First-principles data

InPd2AgAu (R3m) by MACE-MPA-0 (machine-learned potential) => bulk modulus K 101 GPa
HfZr3SnO10 (R3m) by DFT-r2SCAN => atomic volume 10.9 A^3/atom
Zn2CaS3 (C2/m) by HLE16 (remark: doubtful) => m_e* 0.59 m_e
ScTe (P63/mmc), biaxial ε_∥ = +2%, (0001) plane by MACE-MPA-0 (machine-learned potential) => atomic volume 25.9 A^3/atom; vs observed: unstrained ScTe (P63/mmc): volume = 24.71 Å³/atom (293 K, diffraction)
C6H10INO2 (P-1), 8 GPa by DFT (LDA) (remark: doubtful) => m_e* 2.83 m_e
ZrAg3Se4 (Pc) by PET-OMat-S (machine-learned potential) => E_f -0.43 eV atom⁻¹
Sc4SiSe2S (Pmmm) by DFT-PBEsol => calculated band-gap energy 0.00 eV
Ba2ZnS3 (Pnma), +1.6% biaxial strain in the (001) plane by HISS => calculated minimum vertical band gap 3.266 eV; vs observed: unstrained Ba2ZnS3 (Pnma): band gap = 3.18 eV (powder, optical absorption spectrum)